First-principles data

compound & space group & functional & shear modulus [GPa] & Young's modulus of elasticity [GPa] & lab value \\
\hline
CsCl-type IrGa & Pm-3m & r2SCAN & 69 & 190 & - \\
Ce$_3$CdAlS$_7$ & P6$_3$, hexagonal & r2SCAN & 27 & 68 & - \\
HgZnIn$_4$Se$_8$ & F$\bar{4}$3m, cubic & r²SCAN+rVV10 & 20 & 55 & - \\
double perovskite lanthanum magnesium titanate & - & r²SCAN+U & 91 & 228 & - \\
Sc$_2$ON & I4$_1$/amd, tetragonal & r2SCAN & 149 & 359 & - \\
MnTcSi$_{14}$N$_{32}$ & P$\bar{1}$, triclinic & r2SCAN & 325 & 738 & - \\
CsZr$_{11}$Al$_3$Sb$_2$ & P4/mmm, tetragonal & r2SCAN & 30 & 77 & - \\
Th$_2$Ni$_{11}$Zn$_6$ & R$\bar{3}$m, rhombohedral & r2SCAN & 57 & 153 & - \\
Na2MoO4 & P-1 & r2SCAN & 10 & 26 & - \\
SrMgSbF & R$\bar{3}$m, rhombohedral & r²SCAN+rVV10 & 25 & 64 & - \\
La2YThN4 & R-3m & r2SCAN & 81 & 206 & - \\
zirconium(IV) nitride & Pnma, orthorhombic & r2SCAN & 97 & 251 & Zr3N4 (Pnma): Young's modulus = 171.5 GPa (film, mean of five paired hardness and modulus readings) \\
Zr$_2$CuSi$_2$PSe & P4/nmm, tetragonal & r2SCAN & 69 & 164 & - \\
ordered Hf$_{1.5}$Zr$_{0.5}$N & C2/m, monoclinic & r2SCAN & 99 & 251 & - \\
Sr3Cr2Ge3O12 & Ia-3d & r²SCAN+rVV10 & 78 & 198 & - \\
Sc3CO2 & C2/m & r2SCAN & 132 & 317 & - \\
HgOsO$_4$ & Cmmm, orthorhombic & r2SCAN & 33 & 90 & - \\
Ta$_6$Au$_5$C$_4$ & R$\bar{3}$m, rhombohedral & r2SCAN & 87 & 229 & - \\
Ag$_2$CdSiS$_4$ & P2$_1$/c, monoclinic & r2SCAN & 15 & 39 & - \\
CuMg$_4$O$_5$ & C2/m, monoclinic & r²SCAN+U & 110 & 269 & - \\
ScCu$_4$Al & F$\bar{4}$3m, cubic & r2SCAN & 67 & 173 & - \\
Co$_9$GeSi$_2$ & Pmmn, orthorhombic & r2SCAN & 93 & 243 & - \\
TiMo$_6$S$_{14}$Cl$_{12}$ & R$\bar{3}$m, rhombohedral & r²SCAN+D4 & 10 & 26 & - \\
CaCu3Zn3N & I4/mmm & r2SCAN & 49 & 128 & - \\
NiAuPb$_3$ & P2$_1$/m, monoclinic & r2SCAN & 16 & 45 & - \\
1T-TiS2 & P-3m1 & r²SCAN+rVV10 & 31 & 74 & - \\
Y4Ni2GaGe4 & C2/m & r2SCAN & 60 & 148 & - \\
Ta$_4$AsSe & Pmma, orthorhombic & r²SCAN+rVV10 & 75 & 179 & - \\
CoPt$_2$Cu & R$\bar{3}$m, rhombohedral & r2SCAN & 87 & 231 & - \\
CsIO3 & R3m & r2SCAN & 14 & 36 & - \\
TiGe$_2$O$_4$ & P4$_2$/mbc, tetragonal & r2SCAN & 30 & 81 & - \\
cubic nickel diarsenide & - & LDA & 70 & 180 & - \\